Calculated properties

According to PET-OMat-S (machine-learned potential), Na2SiSeO6 (R3) (+1.5% biaxial strain in the (11-20) plane) has a mean atomic volume of 11.3 Å^3/atom. At the r2SCAN level, cubic perovskite HgCsF₃ (Pm3̄m, cubic) (-3.6% isotropic strain within the (111) plane) shows a mean atomic volume of 18.9 Å^3/atom. Experimentally, unstrained HgCsF3 (Pm-3m) has a volume of 19.09 Å³/atom (diffraction). According to PBEsol, GaBNP (P3m1, trigonal) (P = 4 GPa) has a mean atomic volume of 11.4 Å^3/atom. According to HSE06, Fe2Ni2Al (R-3m) has a mean atomic volume of 12.1 Å^3/atom.